compound	symmetry	system	functional	remark	formation energy [eV/atom]	experiment
LaAu₃GeAl	P2/m	-	PET-OMat-S (machine-learned potential)	-	-0.57	-
intermetallic Ag₃Cu₂NiSn₂	Amm2	-	DFT (PBEsol)	-	0.02	-
tantalum niobium oxide TaNbO₅	Pm	-	SevenNet-l3i5 (machine-learned potential)	-	-2.68	-
magnesium bismuth bromide Mg₂BiBr	R3m	-	DFT-LDA	-	-0.57	-
lithium tin oxide Li₄SnO₄	I4/m	-	DFT (PBE)	-	-1.74	-
intermetallic AuAg	R3̄m	relaxed from R3̄m	DFT (PBE)	-	-0.03	Ag0.5Au0.5 (alloy, Fm-3m): formation enthalpy -0.95 kcal/mol (solid solution)
HfNb2TiO8	Pmm2	-	SevenNet-l3i5 (machine-learned potential)	-	-2.74	-
lithium barium ruthenium oxide LiBa₃Ru₂O₉	P6₃/mmc	-	r2SCAN meta-GGA	not the ground state; doubtful: it includes the strain energy of another functional's geometry	-2.15	-
Hf2Zr3O10	R-3m	-	SevenNet-l3i5+D3(BJ) (machine-learned potential)	-	-3.43	-
Mg₂HgS₂Se	P3m1	-	DFT (PBEsol)	-	-0.93	-
TiWO5	Cc	-	WC	doubtful: it includes the strain energy of another functional's geometry	-2.51	-
indium sodium oxide In₃Na₅O₄	I4/mmm	-	MACE-MPA-0 (machine-learned potential)	-	-1.03	-
tungsten molybdenum sulfide WMoS₄	R3m	-	vdW-DF	doubtful: it includes the strain energy of another functional's geometry	-0.90	-
strontium titanium ruthenium oxide Sr₂TiRuO₆	I4/m	-	optB86b-vdW	doubtful: it includes the strain energy of another functional's geometry	-2.75	-
SnHfCaSrO₆	I4̄	-	DFT (PBE)	doubtful: it includes the strain energy of another functional's geometry	-2.81	-
LiBr (lithium bromide)	F4̄3m	-	SevenNet-0+D3(BJ) (machine-learned potential)	-	-1.74	LiBr (Fm-3m): formation enthalpy -350.2 kJ/mol (298 K, thermochemical tables)
potassium platinum nickel hydride K₄PtNiH₄	P4/mmm	-	DFT (PBE)	doubtful: it includes the strain energy of another functional's geometry	-0.13	-
indium gallium nitride InGaN₂	P3m1	-	DFT (PBE)	-	-0.12	-
magnesium copper oxide MgCu₃O₄	P4̄3m	-	DFT (PBE)	-	-0.92	-
Pb8SeTe7	C2/m	-	DFT-LDA	-	-0.38	-
barium lead zirconium oxide Ba₂PbZr₃O₉	P4/mmm	-	DFT (PBEsol)	-	-3.08	-
intermetallic AuAg₂In₃	Amm2	-	DFT (PBE)	doubtful: it includes the strain energy of another functional's geometry	0.05	-
tantalum molybdenum sulfide TaMoS₄	P6̄m2	-	SevenNet-0 (machine-learned potential)	doubtful: it includes the strain energy of another functional's geometry	-0.95	-
ScSi₂TaO₈	I4̄m2	-	SevenNet-0 (machine-learned potential)	-	-2.96	-